DFT results

r2SCAN+rVV10 gives Ba2CuN2 [I4/mmm, tetragonal] a heat of formation of -0.52 eV atom⁻¹.
r2SCAN+rVV10 predicts that orthorhombic LaTaO4 (remark: without LO-TO splitting) has a highest Γ-point phonon frequency of 830 cm^-1. In experiments on LaTaO4 (P21/c), the highest zone-centre phonon is 832 cm⁻¹ (polycrystal, 97.5% dense, infrared reflectivity fit).